Simulation summary

1. tetragonal P₂Ru₂Y in I4/mmm: MACE-MPA-0 (machine-learned potential) volume 15.9 Å³/atom
2. Li2BiSbO6 in R3: rSCAN volume 11.8 Å³/atom
3. cubic Cd₄Cl₁₂KRb₃ in Im3̄m: DFT-PBE volume 29.1 Å³/atom
4. monoclinic CoGeNi₃Si₃ in Pm: PET-OMat-S (machine-learned potential) volume 12.4 Å³/atom
5. Li in Im-3m: MEAM (force field) volume 22.0 Å³/atom [experiment: volume 21.61 Å³/atom (293 K, diffraction)]
6. trigonal LiNiSSe in P3m1: PET-OMat-S (machine-learned potential) volume 15.6 Å³/atom
7. HfTiO4 in I41md: PBE+U+D3(BJ) volume 11.6 Å³/atom
8. monoclinic Bi₂Sb₂Se₃Te₃ in Pm: PBE+D3(BJ) volume 29.9 Å³/atom
9. orthorhombic PtSiTi in Pnma: DFT-PBEsol volume 14.6 Å³/atom
10. cubic InN in F4̄3m: PBE+D3 volume 15.8 Å³/atom [experiment: InN (P63mc): volume 15.39 Å³/atom (diffraction)]
11. monoclinic Ag₂CO₃ in P2₁/m: DFT-PBEsol volume 12.3 Å³/atom [experiment: volume 12.57 Å³/atom (diffraction)]
12. monoclinic Hf₃N₂ in C2/m: DFT-PBE volume 14.0 Å³/atom
13. tetragonal As₂Cd in I4₁22: WC volume 24.6 Å³/atom
14. tetragonal InSe in I4/mcm: PET-OMat-S (machine-learned potential) volume 28.9 Å³/atom
15. orthorhombic ordered Cd₀.₈Hg₀.₂Te in Imm2: DFT-PBEsol volume 34.4 Å³/atom
16. zincblende Si₀.₅Ge₀.₅: DFT-r2SCAN volume 21.5 Å³/atom